Calculated properties

rVV10 predicts that CrSe2 (space group P-3m1) has a lowest zone-center optical phonon frequency (negative if imaginary) of 135.9 cm^-1. HSE06 gives MgTaCu2 (space group P4/mmm) a theoretical E_g of 0.00 eV. r2SCAN gives Nb2O5 (space group #59) a ρ of 4.495 g/cm^3, an a-axis lattice constant of 3.823 Å, a length of lattice vector b of 12.92 Å, a c-axis length of 3.977 Å and an avg. NN distance at the Nb site (6 neighbors) of 2.011 Å. Measurements on Nb2O5 (phase not stated) find a density of 4.47 g/cm³ (theoretical (fully dense)). OFR2 gives YTiO (space group P4/nmm) a formation energy of -1.97 eV/atom. r2SCAN-L predicts that WVS3Se (space group P3m1) (+1.5% biaxial strain in the (0001) plane) has an electronic DOS in a window of about ±0.2 eV centered on the Fermi energy of 0.286 states/eV per atom, a near-E_F spin polarization of -70.85 % and a maximum atom-resolved spin moment of 0.923 μ_B. LDA gives ZnHg2SeTe2 (space group #156) a VRH shear modulus G of 17.38 GPa, a Hill-averaged Young's modulus of 46.90 GPa, a C11 of 78.37 GPa, a C12 of 39.30 GPa, a C13 of 35.81 GPa and a C33 of 88.06 GPa. BEEF-vdW gives MgGa2GeN4 (space group #121) a Debye temperature from elastic wave velocities of 619.0 K. PBEsol gives YHfB4 (space group #191) a mean atomic volume of 10.7 Å³/atom. r2SCAN+rVV10 predicts that GeSe (space group #31) has a theoretical smallest direct gap of 0.796 eV. In the lab, GeSe (Pnma) shows a smallest direct gap of 1.15 eV (single crystal, room-temperature absorption). r2SCAN gives MgHg2O3 (space group #156) a formation energy of -1.07 eV/atom. evGW0@r2SCAN predicts that MgSiO3 (space group Ibam) has a theoretical smallest direct gap of 8.052 eV. Experiment gives MgSiO3 (enstatite, Pbca) a band gap of 8.8 eV (300 K, normal-incidence specular reflectance). PBEsol gives AlB3As4 (space group R3m) (remark: without LO-TO splitting) a maximum zone-center phonon frequency (no LO-TO splitting) of 674 cm^-1. PBEsol gives In2AlN3 (space group #164) a theoretical E_g of 1.16 eV. r2SCAN gives Cu2GeS3 (space group #157) an electronic DOS in a window of about ±0.4 eV centered on the Fermi energy of 0.367 states/eV per atom and a relative energy E_rel (reference: Cmc21 structure) of 97.82 meV atom⁻¹. r2SCAN gives Mg4GeSiO8 (space group P3m1) a m_e* of 0.43 m₀. r2SCAN+D4 gives CsRb3AuBr3 (space group Amm2) an average ε_∞ of 2.703 and a n_∞ (orientational average) of 1.644.